BiScNa2Sb (space group P4/nmm), +0.8% biaxial strain in the (001) plane by PBEsol => volume 30.7 Å³ per atom
zinc-blende GaP by PBEsol => volume 20.1 Å³ per atom [experiment: volume = 20.24 Å³/atom (diffraction)]
rutile GeO2 (space group P42/mnm), -1% uniaxial strain along [100] by MACE-MPA-0 (machine-learned potential) => volume 9.7 Å³ per atom [experiment: unstrained GeO2 (P42/mnm): volume = 9.20 Å³/atom (diffraction)]
Al8Cu2Ni5Ir (space group Cmmm), -2.4% uniaxial strain along [100] by PET-OMat-S (machine-learned potential) => volume 12.5 Å³ per atom
ZnCoSiO4 (space group Imma) by rigid-ion Morse (force field) => volume 9.9 Å³ per atom
ZnCdSe2 (space group P3m1) by PBEsol => volume 25.3 Å³ per atom
HgCdS2 (space group P3m1) by PBEsol => volume 25.2 Å³ per atom
PbTlPt5 (space group P4/mmm) by vdW-DF-cx => volume 18.5 Å³ per atom
WSeTe (space group P-6m2), +1.5% biaxial strain in the (0001) plane by MACE-MPA-0+D3(BJ) (machine-learned potential) => volume 22.8 Å³ per atom
Ga8P5As2Sb (space group R3m) by PBEsol => volume 21.7 Å³ per atom
3C-SiC by PBE => volume 10.6 Å³ per atom [experiment: volume = 10.35 Å³/atom (diffraction)]
In2GaAlN4 (space group Pc), +1.6% biaxial strain in the (001) plane by PET-OMat-S+D3(BJ) (machine-learned potential) => volume 13.4 Å³ per atom